Compound	Symmetry	System	Theory	Remark	Result	experimental value
fcc Co	-	-	DFT-PBE	doubtful	volume per atom 10.3 Å3/atom	volume 11.17 Å³/atom (diffraction)
B2 IrAl	-	-	DFT (LDA)	-	volume per atom 13.1 Å3/atom	-
NiO2	R-3m	+2.4% biaxial strain in the (0001) plane	PBE+D3(BJ)	doubtful	conduction-band effective mass 1.03 m_e	-
trigonal Al1 As2 B1	P-3m1, No. 164	-	SevenNet-0 (machine-learned potential)	doubtful: it includes the strain energy of another functional's geometry	formation enthalpy 0.06 eV per atom	-
MnNi2	P-3m1	-	PET-OMat-S (machine-learned potential)	-	formation enthalpy 0.02 eV per atom	-
AlBN2	P3m1	-	r²SCAN+rVV10	-	calculated band gap 4.60 eV	-
σ-Ni2P2O7	P21/c, No. 14	-1% biaxial strain in the (001) plane	DFT-PBEsol	not the ground state	magnetization M 0.36 μ_B/atom	-
antiperovskite Sr3PbO	Pm-3m	-	PBE+D3	doubtful	volume per atom 27.6 Å3/atom	volume 27.32 Å³/atom (diffraction)
orthorhombic O4 Ta1 W1	Cmmm, No. 65	+2% biaxial strain in the (001) plane	DFT-PBEsol	-	electronic DOS in a window of about ±0.2 eV centered on the Fermi energy 0.432 states/eV per atom	-
body-centered cubic As	-	-	DFT-r2SCAN	-	bulk modulus 89 GPa	As (R-3m): bulk modulus 63.1 GPa (298 K)
cubic La1 Na1 O6 Sn2	Fm-3m, No. 225	-	DFT-r2SCAN	-	formation enthalpy -2.29 eV per atom	-
rhombohedral Hg1 Mg1 Se1 Te1	R3m, No. 160	-4.5% uniaxial strain along [1-100]	DFT-r2SCAN	without LO-TO splitting	highest optical phonon frequency at Γ 256 cm-1	-